First-principles data

hybrid DFT (HSE06) gives trigonal Al₆NiCuTi₄ in P3̄m1 (remark: doubtful) a formation energy of -0.49 eV per atom.

DFT (r2SCAN) predicts that the (11-20) surface of Y2CuAs2 in P63/mmc (4.1 Å film) has a surface energy of 1.25 J/m².

DFT (LDA) gives the (10-10) surface of PtAu2 in P-3m1 (12.2 Å film) a calculated band gap of 0.00 eV.

r2SCAN+rVV10 predicts that the (101̄1) facet of rhombohedral In₂Ni₂Mg₃ in R3̄m (thickness t = 11.5 Å) (remark: doubtful: it includes the strain energy of another functional's geometry) has a surface energy of 1.13 J/m².

PBEsol+DMFT predicts that the (101̄0) facet of trigonal Cu₄AgNi in P3̄m1 (thickness t = 9.0 Å) has a largest lasting moment of a d shell in the paramagnet of 0.399 μB, a largest instantaneous moment of a d shell of 1.013 μB and a mass enhancement of the quasiparticles of 1.799.

hybrid DFT (HSE06) predicts that a (010) film of Mg3Ga2Al (about 7 Å thick ({001} on the underlying tetragonal axes), with In for the outermost Mg) has a work function of 4.15 eV.

r2SCAN+SOC gives a neutral Ca-on-Rh antisite in Ca2RhN2 in I4/mmm (25-atom cell, from the pure elements) a formation energy of 0.18 eV.

Experiment gives In3PAs2 (alloy, F-43m) a band gap of 0.7 eV (0 K, transmission edge and photoluminescence). DFT-PBEsol gives tetragonal In₃PAs₂ in I4̄m2 a calculated band gap of 0.00 eV.